Simulation summary

hybrid DFT (HSE06) gives the (11-20) surface of AlB3P2As2 (P3m1) (8.4 Å film) a calculated E<sub>g</sub>^dir of 1.305 eV.

HISS predicts that a (100) slab of orthorhombic BaYNO (Pca2<sub>1</sub>, no. 29) (3.6-Å-thick slab) has a calculated E<sub>g</sub>^dir of 2.023 eV.

DFT (PBEsol) predicts that a (010) slab of monoclinic Na<sub>2</sub>CN<sub>2</sub> (C2/m, no. 12) (14.8-Å-thick slab) has a calculated E<sub>g</sub>^dir of 3.019 eV.

vdW-DF predicts that tetragonal HgP<sub>2</sub> (P4<sub>3</sub>2<sub>1</sub>2, no. 96) has a calculated E<sub>g</sub>^dir of 1.460 eV.

HSE03 predicts that monoclinic WAlO<sub>4</sub> (C2/m, no. 12) has a calculated E<sub>g</sub>^dir of 2.141 eV.

HISS gives a nanosheet of monoclinic Ga<sub>2</sub>Te<sub>5</sub> (C2/m, no. 12) (2 layers thick) a calculated E<sub>g</sub>^dir of 1.617 eV. Experiment gives Ga2Te5 (I4/m) a smallest direct gap of 1.36 eV (film, optical absorption corrected for scattering).

HISS predicts that a (010) slab of monoclinic Zn<sub>2</sub>SiF<sub>8</sub> (C2/m, no. 12) (9.7-Å-thick slab) has a calculated E<sub>g</sub>^dir of 7.281 eV.

DFT (PBEsol) gives orthorhombic ZnAlNO (Pca2<sub>1</sub>, no. 29) a calculated E<sub>g</sub>^dir of 2.216 eV.

HISS gives the (0001) surface of Fr3As (P63/mmc) (5.7 Å film) a calculated E<sub>g</sub>^dir of 0.640 eV.

hybrid DFT (HSE06) gives a (010) slab of monoclinic Ba<sub>3</sub>Mg<sub>2</sub>As<sub>4</sub> (C2/m, no. 12) (9.1-Å-thick slab) a calculated E<sub>g</sub>^dir of 0.748 eV.

hybrid DFT (HSE06) gives monoclinic ordered In<sub>0.6</sub>Ga<sub>0.4</sub>P<sub>0.2</sub>As<sub>0.8</sub> (Cm, no. 8) a calculated E<sub>g</sub>^dir of 0.793 eV.

MS-B86bl predicts that a sheet of ZrTeS4 (C2/m) (2 layers) has a calculated E<sub>g</sub>^dir of 1.313 eV.

DFT (r2SCAN) predicts that HgZnS2 (Pmn21) has a calculated E<sub>g</sub>^dir of 0.872 eV.

HISS gives the (010) surface of In4GaPAs4 (Cm) (4.2 Å film) a calculated E<sub>g</sub>^dir of 2.553 eV.

hybrid DFT (HSE06) predicts that a (100) slab of tetragonal Tl<sub>4</sub>InBr<sub>5</sub> (I4/m, no. 87) (10.3-Å-thick slab) has a calculated E<sub>g</sub>^dir of 3.119 eV.

r²SCAN+rVV10 predicts that a (010) slab of monoclinic ScVO<sub>4</sub> (P2/c, no. 13) (15.6-Å-thick slab) has a calculated E<sub>g</sub>^dir of 2.402 eV. In the lab, bulk ScVO4 (I41/amd) shows an optical gap of 3.49 eV (77 K, lowest band of the luminescence excitation spectrum).

MS-PBEl gives a (010) slab of triclinic InSb<sub>2</sub>Se (P-1, no. 2) (20.9-Å-thick slab) a calculated E<sub>g</sub>^dir of 0.835 eV.

HISS gives a (010) slab of monoclinic ordered In<sub>0.8</sub>Ga<sub>0.2</sub>As<sub>0.8</sub>Sb<sub>0.2</sub> (Cm, no. 8) (6.5-Å-thick slab) a calculated E<sub>g</sub>^dir of 1.407 eV.

DFT (PBEsol) gives a (110) slab of monoclinic RbAuSeS<sub>2</sub> (C2/c, no. 15) (10.9-Å-thick slab) a calculated E<sub>g</sub>^dir of 1.557 eV.

HISS predicts that a (311) slab of antifluorite Li<sub>2</sub>O (18.0-Å-thick slab) has a calculated E<sub>g</sub>^dir of 4.829 eV.

DFT (r2SCAN) gives the (010) surface of Cu2ZnSiSSe3 (Cm) (7.7 Å film) a calculated E<sub>g</sub>^dir of 1.651 eV.

hybrid DFT (HSE06) predicts that a (010) slab of monoclinic Ba<sub>4</sub>SbBr<sub>5</sub> (C2/m, no. 12) (7.4-Å-thick slab) has a calculated E<sub>g</sub>^dir of 1.390 eV.

DFT (PBEsol) gives a (11-20) slab of trigonal ordered In<sub>0.5</sub>Ga<sub>0.5</sub>P<sub>0.75</sub>As<sub>0.25</sub> (P3m1, no. 156) (4.0-Å-thick slab) a calculated E<sub>g</sub>^dir of 1.895 eV.

GW (G0W0@PBEsol) predicts that monoclinic ordered MoS<sub>0.5</sub>Te<sub>1.5</sub> (C2/m, no. 12) has a calculated E<sub>g</sub>^dir of 1.255 eV.